Calculated properties

| Formula | Symmetry | Case | Functional | Remark | Result | experimental value |
|---|---|---|---|---|---|---|
| Na4Ce3PaSe8 | R-3m | - | r2SCAN+rVV10 | - | average Bader charge of Na 0.86 e; average Bader charge of Ce 1.76 e; average Bader charge of Pa 2.01 e; average Bader charge of Se -1.34 e | - |
| BiInS2 | C2/c | positive charge carriers (holes) | r2SCAN with spin–orbit coupling | The undoped crystal's own electrons and holes change the coefficient by 10 μV/K or more up to 10²¹ per cm³ at 300 K, up to 10²¹ at 600 K and up to 10²¹ at 900 K, and the second set's often at heavier doping and lower temperature too. Those values, of which some even have their sign reversed, hang on the overlap, and on giving electrons and holes the same relaxation time. r2SCAN can close a real gap. HSE06 gives these bands no gap | S (300 K, doping 1e+18 cm⁻³) -1 μV K⁻¹; S (300 K, doping 1e+19 cm⁻³) -1 μV K⁻¹; S (300 K, doping 1e+21 cm⁻³) -3 μV K⁻¹ | - |
| C14H15Cl2N3Zn | P-1 | - | r2SCAN+rVV10 shifted to the HSE06 gap | - | α_direct at λ = 589 nm 13 per μm | - |
| YAuGa2 | Cmcm | - | DFT-r2SCAN | - | zz component of the Au electric-field-gradient tensor in its principal axis system -5.66 ×10²¹ V/m²; asymmetry parameter of the electric field gradient at Au 0.90; magnitude of the Au quadrupole coupling constant 74.8 MHz; maximum gold nuclear quadrupole resonance (NQR) frequency 42.1 MHz | - |
| trirutile zinc antimonate | - | - | revTPSS | - | formation enthalpy -1.45 eV atom⁻¹ | - |
| In2(CN2)3 | R-3c | absolute temperature 600 K | DFT-r2SCAN | - | median mean free path of heat carriers 23 nm; thermal-conductivity-weighted median phonon lifetime 6.8 ps | - |
| CoTcO4Br | P-1 | - | r2SCAN+U+rVV10 | - | net magnetic moment μ 0.00 μB/atom | - |
| YIr2Ge2 | I4/mmm | - | DFT-r2SCAN | - | zz component of the Ir electric-field-gradient tensor in its principal axis system -3.90 ×10²¹ V/m²; asymmetry parameter of the electric field gradient at Ir 0.00; magnitude of the Ir quadrupole coupling constant 77.0 MHz; maximum iridium nuclear quadrupole resonance (NQR) frequency 38.5 MHz | - |
| monoclinic lanthanum orthophosphate | - | geometry: r2SCAN | HLE17 | - | theoretical Eg^dir 3.50 eV | optical gap = 8.0 eV (host exciton creation energy near 10 K) |
| Sc4Ag3In | R-3m | - | DFT-r2SCAN | - | lowest-energy plasmon 11.51 eV; spectral width of the indefinite-permittivity range 0.00 eV | - |
| sulvanite-type copper tantalum sulfide | - | substitutional Mg impurity at the Cu site | r2SCAN with HSE06 band edges | - | N_unpaired (q = -1) 2 | - |
| Li2PaSnSe4 | P2/m | - | DFT-r2SCAN | - | volume 24.6 Å^3/atom | - |
| Ca2Au2Ge | C2/c | - | DFT-r2SCAN | - | zz component of the Au electric-field-gradient tensor in its principal axis system 41.5 ×10²¹ V/m²; asymmetry parameter of the electric field gradient at Au 0.33 | - |
| ordered GeTe0.25Se0.75 | R3m | Se antisite on the Ge site, Wyckoff position 9b at (0.16, 0.84, 0.33), most favourable chemical potential limit for the defect | r2SCAN+rVV10 with HSE06 band edges | further charges may be stable | defect formation enthalpy with the Fermi energy at midgap 1.24 eV | - |
| SrHgNpBr6 | P312 | - | r2SCAN+rVV10 | - | zz component of the Hg electric-field-gradient tensor in its principal axis system 0.168 ×10²¹ V/m²; asymmetry parameter of the electric field gradient at Hg 0.00 | - |
| palladium tetrafluoride | Fdd2 | substitutional O impurity at the F site, Wyck. 16b, frac. coords. 0.11 0.09 0.26 | DD-RSH-CAM | - | transition level ε(0/-) measured from the VBM 4.56 eV; transition level ε(0/-) measured down from the CBM 0.96 eV | - |